compound & symmetry & system & observed & method & volume [Å³/atom] \\
\hline
CaCO3 & Ama2 & - & volume 12.51 Å³/atom (293 K, diffraction) & LDA & 11.4 \\
GaAlP2 & P2/m & - & - & PBEsol & 20.6 \\
HfZr₂GeO₈ & No. 12 & - & - & PET-OMAD-S (machine-learned potential) & 11.8 \\
Rb2LiAlF6 & P-3m1 & -3% biaxial strain in the (11-20) plane & - & PBEsol & 14.1 \\